tetragonal ordered SrPd$_{2}$As$_{1.5}$Sb$_{0.5}$ (No. 115) / r2SCAN / cell volume per atom: 20.8 Å³ per atom
orthorhombic RuPtAl$_{2}$ (No. 42) / r2SCAN / cell volume per atom: 13.6 Å³ per atom
Y3Ni2Zn3 (P-62m) / PBEsol / cell volume per atom: 18.8 Å³ per atom
BeAs2 (C2/c), at 16 GPa / HSE06 / cell volume per atom: 16.1 Å³ per atom
orthorhombic NbPdSi (No. 62) / PBEsol / cell volume per atom: 14.8 Å³ per atom
cubic LiMgPtPb (No. 216) / r2SCAN / cell volume per atom: 17.9 Å³ per atom
monoclinic Bi$_{2}$Te$_{3}$O$_{10}$ (No. 15), (001)-plane biaxial strain: -2.25% / PBEsol / cell volume per atom: 15.3 Å³ per atom
RbLiCrO4 (P31c) / vdW-DF-cx / cell volume per atom: 16.6 Å³ per atom; vs lab value: RbLiCrO4 (P63): volume 16.89 Å³/atom (diffraction)
tetragonal La$_{4}$AsTe$_{7}$ (No. 115) / SevenNet-0 (machine-learned potential) / cell volume per atom: 31.2 Å³ per atom
rhombohedral Ba$_{2}$LaSbO$_{6}$ (No. 148), (0001)-plane biaxial strain: -0.5% / PBEsol / cell volume per atom: 15.8 Å³ per atom
monoclinic BaAl$_{4}$O$_{7}$ (No. 15) / r2SCAN / cell volume per atom: 13.8 Å³ per atom
orthorhombic Sc$_{4}$SiSe$_{2}$S (No. 47) / PET-MAD-S 1.6 (machine-learned potential) / cell volume per atom: 19.9 Å³ per atom
monoclinic Ni$_{3}$Bi$_{2}$Te$_{2}$ (No. 12) / PET-OMat-S (machine-learned potential) / cell volume per atom: 21.1 Å³ per atom
orthorhombic Co$_{2}$B (No. 70), ↑↓↑↓ spin stacking of (100) planes / r2SCAN / cell volume per atom: 8.6 Å³ per atom; vs lab value: Co2B (I4/mcm): volume 8.85 Å³/atom (diffraction)
trigonal SnAs$_{4}$Se$_{7}$ (No. 164) / optB88-vdW / cell volume per atom: 25.3 Å³ per atom
CdPdPtGe2 (I-4m2) / PBEsol / cell volume per atom: 18.1 Å³ per atom
rhombohedral KNaLiAg$_{3}$P$_{2}$ (No. 160) / vdW-DF-cx / cell volume per atom: 21.7 Å³ per atom
Pb2CrWO6 (Fm-3m), -0.8% uniaxial strain along [110] / r2SCAN / cell volume per atom: 12.3 Å³ per atom
tetragonal Ba$_{2}$PH (No. 129) / r2SCAN / cell volume per atom: 27.6 Å³ per atom
hexagonal Sc$_{2}$ZrO (No. 194) / OFR2 / cell volume per atom: 17.1 Å³ per atom
Ge2AsP (Amm2) / PET-MAD-S 1.6 (machine-learned potential) / cell volume per atom: 19.2 Å³ per atom
orthorhombic Au$_{2}$CuAgIn$_{4}$Te$_{8}$ (No. 38), (001)-plane biaxial strain: +1% / PET-OMat-S+D3(BJ) (machine-learned potential) / cell volume per atom: 32.4 Å³ per atom
trigonal IrNi$_{3}$Pt$_{6}$Al$_{2}$ (No. 156) / r2SCAN+rVV10 / cell volume per atom: 13.9 Å³ per atom
hexagonal MoReTe$_{4}$ (No. 187), external pressure of 6 GPa / rev-vdW-DF2 / cell volume per atom: 22.6 Å³ per atom